DFT results

formula & symmetry & case & theory & remark & formation energy per atom [eV per atom] & expt. \\
\hline
W2Co2BP & Pmn21 & - & GGA-PBE & doubtful: it includes the strain energy of another functional's geometry & -0.4 & - \\
HfRhSi & P6̄2m & - & r²SCAN & - & -1.1 & - \\
Fe₃Pt₃Sb₂As & P6̄ & - & r²SCAN & doubtful: it includes the strain energy of another functional's geometry & 0.1 & - \\
YAlO3 & R-3c & - & GGA-PBEsol & doubtful: it includes the strain energy of another functional's geometry & -3.4 & YAlO3 (perovskite, Pnma): formation enthalpy -1813.4 kJ/mol, or -3.7589 eV/atom (298 K) \\
demicheleite-(Cl) (bismuth sulfide chloride) & - & - & SevenNet-0+D3(BJ) (machine-learned potential) & - & -0.8 & formation enthalpy -208 kJ/mol (give or take 0.023, at 298 K, from decomposition pressures) \\
CdZn4S4Se & R3m & - & GGA-PBE & doubtful: it includes the strain energy of another functional's geometry & -0.8 & - \\
In₃AlGa₂S₃Se₃ & Cm & - & PBEsol+D3 & doubtful: it includes the strain energy of another functional's geometry & -0.6 & - \\
InAl₂As₂Sb & Imm2 & - & PET-OMAD-S (machine-learned potential) & - & -0.3 & - \\
Pb2ZrTiO6 & Pmm2 & - & MACE-MPA-0 (machine-learned potential) & - & -2.5 & - \\
LiBC₅ & Amm2 & - & PET-MAD-S 1.6 (machine-learned potential) & - & -0.2 & - \\
B1 scandium monosulphide & - & - & LDA & - & -2.2 & formation enthalpy -413 kJ/mol (powder, 298 K, mass-loss Knudsen effusion) \\
AlInGaAs₃ & P1 & - & WC & doubtful: it includes the strain energy of another functional's geometry & -0.3 & - \\
AuAg6 & R-3 & - & GGA-PBEsol & - & 0.0 & - \\
Cu₂Ag₄GaSn & Amm2 & - & r²SCAN+rVV10 & - & 0.1 & - \\
TaW₂N₃ & P6̄m2 & - & GGA-PBE & - & -0.4 & - \\
Pt2Ga3 & P-3m1 & - & GGA-PBEsol & - & -0.6 & - \\
MoWV₂O₈ & P1 & - & LDA & doubtful: it includes the strain energy of another functional's geometry & -2.5 & - \\
MgBi2O6 & P42/mnm & - & LDA & doubtful: it includes the strain energy of another functional's geometry & -1.6 & - \\
InGaSSe & P6₃mc & - & rVV10 & doubtful: it includes the strain energy of another functional's geometry & -0.5 & - \\
niobium subcarbide (Nb₂C) & P3̄m1 & - & GGA-PBE & - & -0.6 & Nb2C (phase not stated): formation enthalpy -190 kJ/mol, or -0.65641 eV/atom (298 K) \\
GeBiSbTe₄ & R3m & - & PET-OMat-S (machine-learned potential) & doubtful: it includes the strain energy of another functional's geometry & -0.1 & - \\
Bi₂Sb₄Te₅Se₄ & - & ultrathin sheet & GGA-PBE & doubtful: it includes the strain energy of another functional's geometry & -0.2 & - \\
Bi₂AlRuO₆ & R3̄ & - & SevenNet-l3i5 (machine-learned potential) & - & -1.5 & - \\
Pd₃Ru₂PtSi₃ & Amm2 & - & GGA-PBEsol & - & -0.5 & - \\
VSSe & P3m1 & ultrathin sheet, 1L nanosheet & SevenNet-l3i5 (machine-learned potential) & doubtful: it includes the strain energy of another functional's geometry & -0.7 & - \\
HfTaSe3Te & Pm & - & optB88-vdW & doubtful: it includes the strain energy of another functional's geometry & -1.0 & - \\
Cu₃TaSeS₃ & R3m & - & r²SCAN & doubtful: it includes the strain energy of another functional's geometry & -0.7 & - \\
Hf₄TiCrC₂N₄ & Amm2 & - & GGA-PBE & doubtful: it includes the strain energy of another functional's geometry & -1.4 & - \\
brannerite-type CdV2O6 & C2/m & - & GGA-PBEsol & - & -2.2 & - \\
TaCrAlC & P-3m1 & - & PET-OMat-S (machine-learned potential) & - & -0.3 & - \\
CsRbNa₂H₄O₄ & Cm & - & PBE+D4 & - & -1.3 & - \\
ZnSnO3 & C2/m & - & LDA & - & -1.9 & - \\